DFT results

* orthorhombic MnTiSe₂Br₂ (Pmm2): rev-vdW-DF2 near-Fermi-level density of states (DOS, window half-width ≈ 0.2 eV) 0.471 states/eV per atom, spin polarization near EF 31.39 %, largest on-site spin moment 3.868 Bohr magnetons
* cubic Bi₂O₃ (Fd3̄m): LDA average volume per atom 17.0 A^3/atom; vs observed: Bi2O3 (P-421c): volume = 16.91 Å³/atom (diffraction)
* trigonal Al₃NAsSb (P3m1): LDA near-Fermi-level density of states (DOS, window half-width ≈ 0.2 eV) 0.207 states/eV per atom
* tetragonal Ca₂AgGe (P4/mmm): vdW-DF-cx computed energy gap 0.00 eV
* α′-FeCo: AM05 near-Fermi-level density of states (DOS, window half-width ≈ 0.2 eV) 0.773 states/eV per atom, average Fermi velocity 3.193 10⁵ m/s, spin polarization near EF -62.59 %, largest on-site spin moment 2.748 Bohr magnetons; vs observed: ordered moment = 3 μB (CuZn type, for Fe, ordered state)
* hexagonal Co₂OS (P6̄m2), pressure: 10 GPa: PBE (remark: doubtful) near-Fermi-level density of states (DOS, window half-width ≈ 0.2 eV) 0.588 states/eV per atom
* rhombohedral ordered In₁.₅Ga₀.₅O₃ (R3): PBE (remark: doubtful) hole effective mass mh* harmonically averaged over directions 1.714 m₀
* tetragonal ReMn₃Zn₄ (P4/mmm): PBEsol near-Fermi-level density of states (DOS, window half-width ≈ 0.2 eV) 0.558 states/eV per atom, spin polarization near EF -25.32 %, largest on-site spin moment 3.119 Bohr magnetons
* ordered PtSe₀.₂₅S₁.₇₅, two-dimensional crystal, biaxially strained in plane by +1%: HSE06@PBE computed smallest direct gap 2.583 eV
* hexagonal Cs₂Se (P6₃/mmc), pressure: 1 GPa: HSE06@PBE computed energy gap 2.92 eV
* monoclinic In₆Se₇ (P2₁/m): HSE06@PBE (remark: doubtful: the step to a band edge, which was taken from another method's bands, may not hold here) computed energy gap 0.55 eV; vs observed: band gap = 0.34 eV (monoclinic, In6Te7 type, indirect)
* orthorhombic HfTiN (Cmmm): r2SCAN near-Fermi-level density of states (DOS, window half-width ≈ 0.2 eV) 0.432 states/eV per atom
* tetragonal Mn₂Pd₃Ag₃ (I4mm), +1.5% [001] uniaxial strain, lateral dimensions fixed: PBE near-Fermi-level density of states (DOS, window half-width ≈ 0.2 eV) 0.347 states/eV per atom, spin polarization near EF -7.62 %, largest on-site spin moment 4.034 Bohr magnetons, E_strain 1.376 meV per atom, uniaxial stress (tension positive) 2.262 GPa
* hexagonal SbTaC₂ (P6₃mc): LAK (remark: doubtful: it includes the strain energy of another functional's geometry) formation energy per atom 0.54 eV per atom
* tetragonal Sr₂TiPbO₆ (P4/mmm): LDA (remark: doubtful) hole effective mass mh* harmonically averaged over directions 0.528 m₀
* Sr2N (R-3m), +2.4% uniaxial strain along [0001], other dimensions held: WC near-Fermi-level density of states (DOS, window half-width ≈ 0.2 eV) 0.276 states/eV per atom, average Fermi velocity 5.365 10⁵ m/s, E_strain 2.817 meV per atom, uniaxial stress (tension positive) 1.353 GPa